Simulation summary

Q: What does DFT-PBE give for ordered LuMnGe1.5Si0.5 (space group Immm)?
A: The unit-cell parameter a is 4.326 Å, the b-axis lattice constant is 8.717 Å and the c is 15.12 Å.

Task: estimate the AM05 result for Heusler Ru2FeSn.
Answer: ΘD (elastic) 411.9 K

Task: estimate the DFT-PBE result for cubic Rb3Bi (space group Fm-3m).
Answer: V/N 48 Å³/atom

Task: estimate the DFT-PBEsol result for CoAl (space group R-3m) (remark: doubtful: it includes the strain energy of another functional's geometry).
Answer: E_form -0.2 eV/atom
Measurements on CoAl (CsCl type, Pm-3m) find a formation enthalpy of -26.4 kcal/mol.

Task: estimate the MACE-MPA-0 (machine-learned potential) result for Ge2Sb2SeTe4 (space group Cm) (-0.8% biaxial strain in the (001) plane).
Answer: V/N 31 Å³/atom

Task: estimate the DFT (LDA) result for NaAlGe (space group F-43m).
Answer: frequency of the lowest Γ-point optical mode (negative values denote imaginary frequencies) 243.0 cm⁻¹

Q: What does DFT-PBEsol give for Ag2S (space group Cmcm) (remark: doubtful)?
A: The ε(0) is 14.
Measurements on Ag2S (P21/c) find a static permittivity of 10 (300 K).

Task: estimate the PBE+D3(BJ) result for ReVS2Se2 (space group P3m1) (at 1.5 GPa).
Answer: V/N 17 Å³/atom

Q: What does rSCAN give for a 2D sheet of MoS2?
A: The VBM depth below vacuum is 6.2 eV.

Task: estimate the PBE+D3 result for Mg3N2O8 (space group P21/c) (+1% uniaxial strain along [001]).
Answer: computed minimum direct band gap 4.949 eV

Task: estimate the HSE06+D3(BJ) result for LiBiO3 (space group R-3c) (on the lattice of LiNbO3).
Answer: computed band-gap energy 2.5 eV
Experimentally, unstrained LiBiO3 (Pccn) has an optical gap of 1.7 eV (diffuse reflectance).

Q: What does PBE+D3(BJ) give for SbGaSe2Te (space group R3m)?
A: The E_form is -0.3 eV/atom.

Q: What does DFT-PBEsol give for AuFeTe2 (space group P-6m2) (at 2 GPa)?
A: The density of electronic states g(E) within roughly 0.4 eV on either side of the Fermi level is 0.877 states/eV per atom, the spin polarization near EF is -63.76 % and the largest local magnetic moment (spin contribution) is 2.868 μB.

Task: estimate the DFT-PBEsol result for C3GeSi6 (space group R3m).
Answer: volumetric mass density 3.329 g/cc, nearest-neighbor distance averaged over all atoms 1.963 Å, unit-cell parameter a 3.316 Å, c 43.56 Å and average of the 4 shortest interatomic distances from the C site 1.977 Å

Task: estimate the DFT (r2SCAN) result for SrLaCuO4 (space group Cmmm) (-2.4% biaxial strain in the (001) plane, other dimensions held).
Answer: computed band-gap energy 0.0 eV

Task: estimate the PET-OMat-S (machine-learned potential) result for ordered Sc0.75In0.25N (space group R-3m).
Answer: V/N 12 Å³/atom

Task: estimate the WC result for FeCdO4 (space group Imma) (at 9 GPa).
Answer: largest local magnetic moment (spin contribution) 1.639 μB

Task: estimate the MACE-MPA-0 (machine-learned potential) result for Sn2Pb3Si3 (space group P3m1).
Answer: E_form 0.3 eV/atom

Task: estimate the DFT-PBE result for NaTaO3 (space group P4/mbm) (at 8 GPa).
Answer: ΔH relative to Pm-3m -30.24 meV/atom

Task: estimate the DFT-PBEsol result for CaMgW2Se8 (space group I-4).
Answer: E_form -0.5 eV/atom

Q: What does DFT-PBE give for ErS (space group Fm-3m) (+2.4% uniaxial strain along [001]) (remark: not the ground state)?
A: The V/N is 22 Å³/atom.
When unstrained ErS (Fm-3m) is measured, the volume is 20.15 Å³/atom (diffraction).

Q: What does DFT (r2SCAN) give for ordered Ba0.5Sr0.5HfO3 (space group P4/mmm) (+3% biaxial strain in the (001) plane, other dimensions held)?
A: The nearest-neighbor distance averaged over all atoms is 2.267 Å, the shortest center-to-vertex distance in the O coordination polyhedron is 2.040 Å and the longest O–neighbour distance in the first coordination sphere is 2.129 Å.

Task: estimate the rev-vdW-DF2 result for beta-ZrNCl (-3% biaxial strain in the (0001) plane).
Answer: electron effective mass 0.78 mₑ

Task: estimate the rev-vdW-DF2 result for BN (space group P-6m2) (at 1.5 GPa).
Answer: frequency of the lowest Γ-point optical mode (negative values denote imaginary frequencies) 58.27 cm⁻¹

Q: What does DFT (r2SCAN) give for orthorhombic LaCrO3 (on the lattice of YCrO3)?
A: The largest local magnetic moment (spin contribution) is 2.312 μB.
In experiments on unstrained LaCrO3 (orthorhombic perovskite, Pnma), the ordered moment is 2.5 μB (for Cr, neutron diffraction).

Q: What does DFT-PBEsol give for Zr3Sn (space group Fm-3m)?
A: The frequency of the lowest Γ-point optical mode (negative values denote imaginary frequencies) is 127.4 cm⁻¹.

Q: What does PBE+D3(BJ) give for ordered VSSe0.5Te0.5 (space group P3m1)?
A: The net magnetization is 0.2 Bohr magnetons per atom.

Q: What does DFT-PBEsol give for Ti3Nb2N5 (space group R-3m) (+0.8% biaxial strain in the (10-10) plane)?
A: The V/N is 10 Å³/atom.

Q: What does SevenNet-l3i5 (machine-learned potential) give for Ti3V2CN4 (space group R3m) (at 6 GPa)?
A: The V/N is 9 Å³/atom.

Q: What does DFT-PBE give for NbZrGeO6 (space group P3m1)?
A: The E_form is -2.3 eV/atom.

Task: estimate the DFT-PBEsol result for ordered W0.75Mo0.25O3 (space group Pmm2) (+1.6% biaxial strain in the (001) plane, other dimensions held).
Answer: average in-plane stress (tensile positive) 7.963 GPa

Task: estimate the DFT (LDA) result for CuAlTe2 (space group P3m1) (remark: without LO-TO splitting).
Answer: highest phonon wavenumber at q = 0 (without LO–TO splitting) 359 cm⁻¹